First-principles data

downeyite (selenious anhydride), shear strain of +4.5% between the [110] and [001] directions by rev-vdW-DF2 => median optical excitation energy 6.197 eV, elastic strain energy 0.301 meV atom⁻¹, tangential stress 0.180 GPa
GeBiSbTe4 (Cm), -1.2% biaxial strain in the (100) plane by rev-vdW-DF2 => V/N 32.0 A^3/atom
magnesium ditantalate (P4₂/mnm, #136), -1.5% uniaxial strain parallel to [110] by vdW-DF3-opt1 => calculated minimum direct band gap 3.070 eV; vs observed: MgTa2O6 (P42/mnm): optical gap 4.28 eV (at an unstated temperature, from the absorption edge in transmission, on a single crystal)
Sr4CdS5 (I4/mmm) by GGA-PBEsol => C13 23.64 GPa, C33 122.7 GPa, C44 24.30 GPa, Poisson's ratio (Voigt–Reuss–Hill average) 0.252, longitudinal wave speed cL in a polycrystal 4.940 km s⁻¹, transverse acoustic velocity vT in polycrystalline form 2.844 km s⁻¹
As₄NbScTi₄Zr₂ (Amm2, #38) by GGA-PBEsol => calculated VBM–CBM gap 0.00 eV
C₈H₆Br₄ (P1̄, #2), at 6 gigapascals by HSE06+D3 => unit-cell edge length a 3.874 Å, b lattice parameter 6.856 Å, c lattice constant 8.124 Å, D_calc 3.360 g cm⁻³, mean distance to the closest neighbouring atom 1.331 Å, shortest C–neighbor distance in the first coordination shell 1.078 Å; vs observed: C8H6Br4 (P-1): a = 4.354, b = 7.367, c = 8.714 Å (single crystal, 100 K, single-crystal X-ray diffraction, on the paper's own axes)
Ba2HfTaO6 (P4/mmm), +2% biaxial strain in the (110) plane, other dimensions held by BLYP => N(E) within ~0.2 eV of EF 0.252 states/eV per atom
SrCoPdO6 (P312), on the lattice of SrRhPdO6 by N12 => net magnetization 0.33 μB per atom
Ta5V3N6 (C2/m) by PET-OMat-S (machine-learned potential) => ΔEf -0.96 eV atom⁻¹
Ta₄VW (P4mm, #99) by LAK (remark: doubtful: it includes the strain energy of another functional's geometry) => ΔE relative to the Pmmm configuration 1.995 meV atom⁻¹
GeMg₂O₆Ti (C2/m, #12) by r²SCAN => ΔEf -2.71 eV atom⁻¹
Hf5S6Te4 (P3m1) by rev-vdW-DF2 => N(E) within ~0.4 eV of EF 0.272 states/eV per atom
Al₂O₇Ti₂ (C2/c, #15), at 12 gigapascals by TPSS => electron effective mass 1.94 m₀
Al₂Ni (C2/m, #12), under biaxial strain of +0.75% in the (100) plane by r²SCAN => unit-cell edge length a 13.30 Å, b lattice parameter 2.800 Å, c lattice constant 4.493 Å, D_calc 4.656 g cm⁻³, mean distance to the closest neighbouring atom 2.474 Å, shortest Ni–neighbor distance in the first coordination shell 2.442 Å
manganese(II) carbodiimide (P6₃/mmc, #194) by rMS-RPBEl (remark: not the ground state) => net magnetization 1.25 μB per atom
Al₃As₂Sb (P3̄m1, #164), 33% unlike-species pairs, P3̄m1 ordering by GGA-PBEsol => N(E) within ~0.4 eV of EF 0.319 states/eV per atom